formula; space group; case; measured; method; remark; result
La2AgCu3Al4; P-4m2; Au substituting for Ag, 1 in 4; -; r²SCAN+SOC; doubtful: it includes the strain energy of another functional's geometry; energy of substitution -1.22 eV
tetragonal Sn3YLa4; #140; (100) face, 12.4 Å thick film; -; r²SCAN+SOC; -; surface formation energy 0.96 J/m^2
orthorhombic AgCu2LiO4; #25; -; -; SevenNet-l3i5 (machine-learned potential); -; heat of formation -0.68 eV per atom
HfTaFe4; F-43m; Al substituting for Fe, 1 in 16; -; HSE06 hybrid DFT; doubtful; net spin magnetisation per cell 30.76 μB
cubic Zn15NbSe16; #217; -; -; vdW-DF-C09; doubtful; largest local spin magnetic moment μ_spin 0.881 μB
orthorhombic In3YMg2; #65; (100) face, 9.0 Å thick film; -; HSE06 hybrid DFT; -; work function Φ 3.87 eV
cubic GaPdY2; #225; (110) face, 12.4 Å thick film; -; r2SCAN meta-GGA; -; work function Φ 3.45 eV
V10Mn; C2/m; (100) surface, 6.9 Å film; -; r2SCAN meta-GGA; -; surface formation energy 3.00 J/m^2
orthorhombic ZnNb6BaO9; #24; large pair separation; -; DFT (PBEsol); -; D(E) averaged from about 0.4 eV below to about 0.4 eV above EF 0.359 states/eV per atom
rhombohedral Al3InBAs5; #160; (11-20) face, 3.9 Å thick film; -; TASK; -; CBM depth below vacuum 3.17 eV
orthorhombic AlAg2Cu2Ti; #38; -; -; PET-MAD-S 1.6 (machine-learned potential); -; "G_VRH 39.43 GPa; modulus of elasticity (Hill average) 106.8 GPa; highest Γ-point phonon frequency of the simulation cell 285.0 cm^-1; ΔE_mix vs. Cmmm TiCu4Al and Cmmm TiAg4Al 32.34 meV atom⁻¹; isotropic Poisson ratio (VRH) 0.355; longitudinal acoustic velocity (polycrystalline average) 4.709 km s⁻¹"
hexagonal YSi2; #191; point defect Mg_Y, substituted fraction x = 1/8; -; r²SCAN+D3(BJ)-ATM; -; energy of substitution 2.85 eV
hexagonal Mo3TaSe6Te2; #187; point defect In_Mo (site 2 of 2), x_In = 16.7%; -; rev-vdW-DF2; -; D(E) averaged from about 0.4 eV below to about 0.4 eV above EF 0.346 states/eV per atom
monoclinic CaLa2CSn; #10; point defect Si_Sn, substituted fraction x = 1/6; -; r2SCAN meta-GGA; -; "length of lattice vector a 5.028 Å; b-axis lattice constant 5.193 Å; unit-cell parameter c 5.201 Å; mean dopant–neighbour distance over the 12 closest atoms 3.619 Å; per-atom volume change ΔV/V0 -0.903 %"
monoclinic Pt7Rh2La3; #12; point defect Va_Rh⁰, 36-atom supercell, referenced to the pure elements; -; DFT (PBEsol); -; formation enthalpy 0.78 eV
Y4AsSe3; Pm-3m; neutral Y interstitial, 32-atom cell; -; HSE06 hybrid DFT; -; D(E) averaged from about 0.4 eV below to about 0.4 eV above EF 0.387 states/eV per atom
orthorhombic W2Ir2ZrHf; #44; -; -; HSE06 hybrid DFT; -; heat of formation -0.53 eV per atom
Mg5YPt; Cmcm; -; -; r2SCAN meta-GGA; -; D(E) averaged from about 0.4 eV below to about 0.4 eV above EF 0.452 states/eV per atom
tetragonal NiPt3La2Si4; #115; point defect Pt_La⁰, 30-atom supercell, referenced to the pure elements; -; r²SCAN+SOC; doubtful: it includes the strain energy of another functional's geometry; formation enthalpy 3.98 eV
trigonal NiSn2F6; #147; -; -; DFT (PBEsol); -; lowest zone-center optical phonon frequency (negative if imaginary) 74.05 cm^-1
tetragonal Ru4WTi5; #123; -; -; PET-OMAD-S (machine-learned potential); without LO-TO splitting; highest optical phonon frequency at Γ 371 cm^-1
tetragonal Ti2As; #139; (001) face, 7.0 Å thick film; -; optB88-vdW; doubtful: it includes the strain energy of another functional's geometry; surface formation energy 1.72 J/m^2
orthorhombic AuSrP; #36; -; -; PBEsol+D3(BJ); doubtful: it includes the strain energy of another functional's geometry; heat of formation -0.81 eV per atom
orthorhombic WUC2; #62; -; a = 5.614, b = 3.245, c = 10.964 Å (295 K, neutron powder diffraction, on the paper's own axes); r2SCAN meta-GGA; -; "length of lattice vector a 5.629 Å; b-axis lattice constant 3.223 Å; unit-cell parameter c 11.02 Å; mass per unit volume 14.81 g/cc; avg. NN distance rNN 2.202 Å; smallest interatomic separation 2.144 Å"